First-principles data

IrLaSn<sub>3</sub> [I4mm], (1 0 0) face, d<sub>slab</sub> = 4.8 Å
functional: PET-OMAD-S (machine-learned potential)
surface energy: 0.73 J/m²

WMoS4, neutral S-on-W antisite in a sheet, 24-atom cell
functional: LDA
ionization potential: 5.77 eV

PBr5 [Pbcm]
functional: GGA-PBEsol
lattice constant a: 5.870 Å
lattice constant b: 17.63 Å
lattice constant c: 8.402 Å
expt.: a = 5.62, b = 16.91, c = 8.29 Å (diffraction, on the paper's own axes)

AlC<sub>2</sub>Fe<sub>2</sub>MgNi<sub>4</sub> [I4/mmm]
functional: HSE06
density of states within about 0.4 eV of the Fermi level: 0.218 states/eV per atom
highest zone-centre vibration of the computed cell: 896.7 cm⁻¹
Poisson's ratio (Hill average): 0.278
longitudinal speed of sound in a polycrystal: 7.485 km/s
transverse speed of sound in a polycrystal: 4.153 km/s
elastic Debye temperature: 632.4 K

Cu<sub>2</sub>F<sub>8</sub>Ti [P-3m1]
functional: LDA
density of states within about 0.4 eV of the Fermi level: 0.959 states/eV per atom
spin polarisation near the Fermi level: -13.04 %
largest spin moment on one atom: 0.134 μB

Ta<sub>3</sub>W<sub>5</sub> [P4/mmm], (1 1 0) face, d<sub>slab</sub> = 11.3 Å
functional: HSE06
density of states within about 0.2 eV of the Fermi level: 0.504 states/eV per atom

nickel disulfide (NiS<sub>2</sub>) [P2<sub>1</sub>/c], 2D sheet, 2 monolayers
functional: HSE06
electron affinity: 4.00 eV

Pd<sub>6</sub>Sb<sub>2</sub>Sn [P-62m], (10-10) face, d<sub>slab</sub> = 19.3 Å
functional: MS-PBEl
work function: 4.48 eV

Al<sub>2</sub>InN<sub>7</sub>Sc<sub>4</sub> [Cm], neutral In<sub>Al</sub> (site 2 of 2), supercell size: 42 atoms
functional: HSE06
calculated widest gap near the Fermi level: 2.172 eV
calculated gap between filled and empty levels: 2.172 eV

chromium gallium carbide MAX phase, As<sub>Ga</sub>, 1 of 8 replaced
functional: GGA-PBEsol
substitution energy: 0.40 eV

ordered HgS<sub>0.25</sub>Se<sub>0.75</sub> [P3m1], P<sub>S</sub>, 1 of 4 replaced
functional: GGA-PBEsol
substitution energy: 1.08 eV

CHfZr [P3m1], neutral v<sub>Hf</sub>, supercell size: 27 atoms
functional: r²SCAN
mean outward shift of the defect site's first shell of neighbours: 0.145 Å
largest shift of a host atom: 0.145 Å

ClFO<sub>3</sub>Te<sub>2</sub> [P1]
functional: HSE06+D3
density: 4.561 g/cm³
mean distance to the nearest neighbour: 1.967 Å
lattice constant a: 5.308 Å
lattice constant b: 6.578 Å
lattice constant c: 8.017 Å
mean distance from F to its nearest neighbour: 1.912 Å

MgH6Cu3O6Cl2 [P-3m1], neutral Cl interstitial, 36-atom cell
functional: GGA-PBEsol
net spin moment of the cell: 5 μB
largest spin moment on one atom: 0.514 μB

Al<sub>2</sub>H<sub>2</sub>Sr [P-3m1], (11-20) face, d<sub>slab</sub> = 9.0 Å
functional: r²SCAN
density of states within about 0.2 eV of the Fermi level: 0.371 states/eV per atom

GaGe<sub>2</sub>Ni<sub>2</sub> [Pmmn]
functional: SevenNet-l3i5 (machine-learned potential)
remark: without LO-TO splitting
top optical phonon: 243 cm⁻¹